Lattice constant c: calculated and measured

SnAu (P63/mmc). Calculations give 5.533 Å with GGA-PBEsol. Experiment gives 5.55 Å (NiAs type (B8)).

CsTlO2 (R-3m). Calculations give 20.12 Å with r²SCAN and 20.12 Å with HSE. In the lab it is 20.8 Å (α-NaFeO2 type).

V5B2Si T2 phase. Calculations give 10.68 Å with GGA-PBEsol, 10.77 Å with GGA-PBE and 10.71 Å with r²SCAN. In the lab it is 10.79 Å (diffraction).

Ti6BSi2 (P-62m). Calculations give 3.315 Å with GGA-PBE, 3.303 Å with r²SCAN and 3.279 Å with GGA-PBEsol. Experiment gives 3.337 Å (polycrystal, 295 K, X-ray diffraction) and 3.338 Å (diffraction).